First-principles data

| crystal | space group | measured | functional | calculated E_gap [eV] |
|---|---|---|---|---|
| tin dioxide | P21/c | SnO2 (rutile, P42/mnm): band gap = 3.8 eV (powder, UV-vis-NIR diffuse reflectance) | G0W0 with spin-orbit coupling | 3.6 |